First-principles data

* Co1 Hf2 Ir1 Ni2 Si6 in R3m, 1 + 1 superlattice: r2SCAN calculated density 8.239 g/cm³, average nearest-neighbor distance 2.368 Å, a-axis lattice constant 3.920 Å, lattice constant c 40.62 Å, Co–neighbour distance averaged over the 8 closest atoms 2.391 Å, Ir–neighbour distance averaged over the 8 closest atoms 2.496 Å
* Co1 Ge1 Zn1 in Amm2: SCAN electronic density of states near the Fermi level (within about 0.4 eV) 0.540 states/eV per atom
* Cd1 Hg1 Se2 in P-4m2, 1 + 1 superlattice: PBEsol V/N 28.6 Å³/atom
* PtCoO2 in R-3m: WC calculated electronic band gap 0.00 eV; vs observed: band gap = 0 eV (delafossite 3R, metallic, no gap)